Simulation summary

When NiCoO2 (R-3m) (+2.4% biaxial strain in the (0001) plane) is calculated with r2SCAN-L, the theoretical energy band gap is 0.00 eV.

When tetragonal Ni2Nb3 (I4/mmm) is calculated with PBEsol, the theoretical energy band gap is 0.00 eV.

We ran HSEsol on monoclinic PtW3 (P2/m) and found that its theoretical energy band gap is 0.00 eV.

We ran HSE06 on tetragonal lithium tetraiodoaluminate (I-4) and found that its theoretical energy band gap is 4.84 eV.

We ran r2SCAN on ZnN6 (C2) (-1.6% biaxial strain in the (001) plane) and found that its theoretical energy band gap is 3.84 eV.

When chalcopyrite ZnSnN2 (I-42d) is calculated with HSE06, the theoretical energy band gap is 1.18 eV.

When B-V2O5 (C2/c) (+4.5% biaxial strain in the (010) plane) is calculated with HSE06, the theoretical energy band gap is 2.56 eV. As measured, unstrained V2O5 (orthorhombic layered (Pmmn)) has an optical gap of 2.3 eV (single crystal, 300 K, transmission EELS).

We ran MN12-SX on monoclinic Na2HOBr (P21/m) and found that its theoretical energy band gap is 4.73 eV.

We ran LAK on tetragonal AlCuPt2 (P4/mmm) and found that its theoretical energy band gap is 0.00 eV.

We ran optB88-vdW on Ga5AlN6 (Cmmm) (+2% biaxial strain in the (001) plane) and found that its theoretical energy band gap is 0.51 eV.

When HfTi2SnC4 (P3m1) is calculated with BEEF-vdW, the theoretical energy band gap is 0.87 eV.

When orthorhombic Ni2PtRu3W2 (Fmmm) is calculated with r2SCAN, the theoretical energy band gap is 0.00 eV.

We ran r2SCAN on cubic AlSc3N4 (Pm-3m) and found that its theoretical energy band gap is 0.81 eV.

We ran CAM-B3LYP on monoclinic SnSi3Ge6 (Cm) and found that its theoretical energy band gap is 3.26 eV.

When KSr2O6I (R-3) (+1.5% biaxial strain in the (11-20) plane) is calculated with HSE06 (remark: doubtful: the cells may differ in a second way, such as a distortion that only some of them made, so their differences needn't come from the stated change), the theoretical energy band gap is 4.56 eV.

When orthorhombic NbCa3N3 (Cmcm) is calculated with HSE06, the theoretical energy band gap is 1.19 eV.

We ran GLLB-SC on chalcopyrite copper aluminum disulfide and found that its theoretical energy band gap is 3.86 eV. In experiments on it, the band gap is 3.5 eV (optical absorption and thermoreflectance).

We ran MS-PBEl on tetragonal WTi2Zr (P4/mmm) and found that its theoretical energy band gap is 0.00 eV.

When monoclinic BiSbSTe2 (Cm) (uniaxially strained by -2% along [010]) is calculated with rVV10, the theoretical energy band gap is 0.30 eV.

When BeCu2Cl4 (I-42m) (at 8 GPa) is calculated with PBEsol, the theoretical energy band gap is 2.56 eV.

When Cu3Sn2Pb (R32) (on the lattice of Ir3Sn2Pb) is calculated with HSE06, the theoretical energy band gap is 0.00 eV.

We ran LDA on orthorhombic Sn4GePb3 (Pmm2) and found that its theoretical energy band gap is 0.00 eV.

We ran HISS+SOC on tetragonal ZnIn2Ba3 (P4/mmm) (at the lattice parameters of Ba3Mg2Zn) and found that its theoretical energy band gap is 0.00 eV.

We ran PBEsol on TiNb2CN2 (I4mm) and found that its theoretical energy band gap is 0.00 eV.